trigonal Mg₃CdZn₂O₆ (P3m1, #156), uniaxial strain ε = +0.5% along [11-20] by PBE → volume 13.0 Å³ per atom
orthorhombic BaPb₂Ti₃O₉ (Cmmm, #65) by MACE-MPA-0 (machine-learned potential) (remark: without LO-TO splitting) → highest zone-center phonon 722 cm⁻¹
tetragonal ordered Ga₀.₈₇₅Al₀.₁₂₅N (P-4m2, #115) by PBEsol → volume 11.3 Å³ per atom
monoclinic Sc₅In₂N₇ (C2/m, #12), (001)-plane biaxial strain: -0.75% by r2SCAN → longest distance from N to its first shell of neighbours 2.331 Å, strain normal to the (001) plane 0.411 %
beta-In₂Se₃ (R-3m, #166) by LDA → volume 24.0 Å³ per atom; vs measured: volume 27.85 Å³/atom (diffraction)
CuPt-ordered InGaP2 (R3m) by PBE → volume 23.6 Å³ per atom
tetragonal Sr₂HfPbO₆ (P4/m, #83) by MACE-MPA-0 (machine-learned potential) → elastic constant C44 76.25 GPa, Poisson's ratio (Hill average) 0.262, longitudinal speed of sound in a polycrystal 5.595 km/s, transverse speed of sound in a polycrystal 3.179 km/s, elastic Debye temperature 430.4 K
monoclinic Ta₃MoS₅Se₃ (Cm, #8) by LDA (remark: doubtful: it includes the strain energy of another functional's geometry) → formation energy -1.04 eV per atom
hexagonal CsTaS₃ (P6₃mc, #186), (0001)-plane biaxial strain: +2% by r2SCAN → volume 29.9 Å³ per atom
GeSiN2O (Cm), -2% uniaxial strain along [100] by HSE06@PBE → theoretical smallest direct gap 4.963 eV
rhombohedral Mg₂AsBr (R3m, #160), 2 GPa by PBEsol → volume 26.5 Å³ per atom
monoclinic ordered WSe₁.₅S₀.₅ (Cm, #8), (001)-plane biaxial strain: +0.8% by r²SCAN+rVV10 → energy relative to the unstrained cell 1.956 meV/atom, mean in-plane stress, positive in tension 1.968 GPa
orthorhombic TiNbO₄ (Pmma, #51), uniaxial strain ε = -2.25% along [010] by MACE-MPA-0 (machine-learned potential) → energy relative to the unstrained cell 1.282 meV/atom, uniaxial stress, positive in tension -0.940 GPa
GeSSe, free-standing 2D crystal, +1.5% in-plane biaxial strain by PBE → energy relative to the unstrained cell 4.218 meV/atom, mean in-plane stress, positive in tension 1.417 N/m
β-GaSe (P6₃/mmc, #194), (0001)-plane biaxial strain: +0.8% by PBE+D3(BJ) → strain normal to the (0001) plane -0.454 %
rhombohedral AlBi₂FeO₆ (R3, #146) by PET-OMat-S (machine-learned potential) → elastic constant C44 47.13 GPa, Poisson's ratio (Hill average) 0.294, longitudinal speed of sound in a polycrystal 4.809 km/s, transverse speed of sound in a polycrystal 2.597 km/s, elastic Debye temperature 375.4 K
tetragonal ordered AlAs₀.₅P₀.₅ (P-4m2, #115) by PBE → formation energy -0.55 eV per atom
orthorhombic Al₃PAs₂ (Imm2, #44) by SevenNet-l3i5 (machine-learned potential) → bulk modulus 75 GPa
Hg2Al3InSe8 (C2) by PBEsol → lattice constant a 8.109 Å, lattice constant b 11.04 Å, lattice constant c 8.112 Å, density 5.617 g/cm³, mean distance to the nearest neighbour 2.458 Å, β of the conventional cell 90.00 °
CuGaW2O8 (P2), +1.5% biaxial strain in the (010) plane by PET-OMat-S+D3(BJ) (machine-learned potential) → volume 11.2 Å³ per atom
monoclinic FeNbSe₄ (Cm, #8), (100)-plane biaxial strain: -0.5% by PBE+D3(BJ) → lattice constant a 12.70 Å, lattice constant b 3.359 Å, lattice constant c 5.543 Å, density 6.597 g/cm³, mean distance to the nearest neighbour 2.436 Å, shortest distance from Fe to its first shell of neighbours 2.411 Å
monoclinic SnZnSi₂O₆ (C2/c, #15), (100)-plane biaxial strain: +1.5% by PBEsol → energy relative to the unstrained cell 1.794 meV/atom, mean in-plane stress, positive in tension 1.584 GPa
tetragonal NbOCl₃ (P4₂/mnm, #136), (001)-plane biaxial strain: -3.6% by rev-vdW-DF2 → volume 21.1 Å³ per atom; vs measured: unstrained NbOCl3 (P42/mnm): volume 23.40 Å³/atom (diffraction)
anatase-type ZrO₂ by PBE → theoretical band gap 3.96 eV; vs measured: ZrO2 (P21/c): band gap 5.3 eV
cubic Ca₃CTe (Pm-3m, #221) by LDA (remark: without LO-TO splitting) → highest zone-center phonon 373 cm⁻¹
Al8Te2Se5S (Pm), +1.5% uniaxial strain along [100] by PBE+D3(BJ) → volume 26.0 Å³ per atom
trigonal ScInTe₃ (P3m1, #156) by GW (G0W0 from PBE) → theoretical band gap 1.02 eV
ScPtCdAl (F-43m) by r2SCAN → theoretical band gap 0.00 eV
monoclinic Pt₂Co₂SiGe₃ (Pm, #6) by PBE → volume 14.8 Å³ per atom
In₃Al₂GaSe₄Te₂, free-standing 2D crystal, +0.75% uniaxial strain along the shortest lattice vector by PBE+D4 → theoretical band gap 1.59 eV
cubic Ag₃NbS₄ (P-43m, #215) by PBE → hole mass (harmonic mean over directions) 0.782 m_e, shear modulus (Hill average) 12.24 GPa, Young's modulus (Hill average) 31.30 GPa, elastic constant C11 52.29 GPa, elastic constant C12 9.29 GPa
ZrPtSe4 (P2/c), -1% biaxial strain in the (100) plane by LDA → theoretical smallest direct gap 0.440 eV